First-principles data

PET-OMat-S (machine-learned potential) gives cadmium aluminum oxide (CdAl₂O₄) (Fd3̄m) (constrained to the ZnAl₂O₄ lattice) a bulk modulus B of 272 GPa.
DFT (LDA) gives GaAlAs2 (I-42d) (on the lattice of GaAlP2) a theoretical E_gap of 1.1 eV.
vdW-DF predicts that scandium yttrium nitride (ScYN₂) (P4/nmm) (constrained to the ScInN₂ lattice) (remark: doubtful: the gap is so narrow that the bands may be crossed or inverted) has a theoretical E_gap of 0.0 eV.
mBJ gives T2-MgAl₂C₂ (+2% [112̄0] uniaxial strain, lateral dimensions fixed) an effective mass of electrons of 0.40 m0.
DFT (r2SCAN) predicts that fcc Ca (Fm-3m) (-1% biaxial strain in the (111) plane) (remark: doubtful) has an e-ph coupling constant of 0.125.
DFT-PBEsol predicts that AlWMoNi intermetallic (F4̄3m) has an average volume per atom of 14 Å³ per atom.
DFT-PBEsol gives Al1 B2 N2 P1 (I4̄m2) ((001) biaxial strain, ε = +1.2%) an a of 3.005 angstrom, a unit-cell edge length c of 12.56 angstrom, a calculated density of 3.151 g/cm3, a mean nearest-neighbor separation of 1.778 angstrom, a minimum distance from Al to its nearest neighbors of 1.871 angstrom and a longest center-to-vertex distance in the Al coordination polyhedron of 1.871 angstrom.
DFT (r2SCAN) gives 3C-SiC (uniaxial [110] strain of -2.4%) an average volume per atom of 10 Å³ per atom. In experiments on unstrained SiC (F-43m), the volume is 10.35 Å³/atom (diffraction).
PET-OMAD-S (machine-learned potential) predicts that Cu3Au-type ZnPt₃ (remark: without LO-TO splitting) has a highest Γ-point phonon frequency of 192 cm-1.
DFT (r2SCAN) gives CaC2 (I4/mmm) (+0.8% biaxial strain in the (100) plane) (remark: without LO-TO splitting) a highest Γ-point phonon frequency of 1902 cm-1. Experimentally, unstrained CaC2 (I4/mmm) has a highest zone-centre phonon of 1864 cm⁻¹ (powder, Raman at room temperature).
DFT (LDA) predicts that InGaO₃ II (uniaxial [0001] strain of -0.8%) has a theoretical E_gap of 1.5 eV. Experiment gives unstrained InGaO3 (β-Ga2O3 type, C2/m) a band gap of 3.3 eV (approximate).
DFT-PBEsol gives gallium yttrium nitride (GaYN₂) (P4̄m2) a direction-averaged hole mass mh (harmonic mean) of 1.358 m0, a G_Hill of 32.62 GPa, a modulus of elasticity (Hill average) of 90.65 GPa, a C11 of 224.7 GPa and a C12 of 67.51 GPa.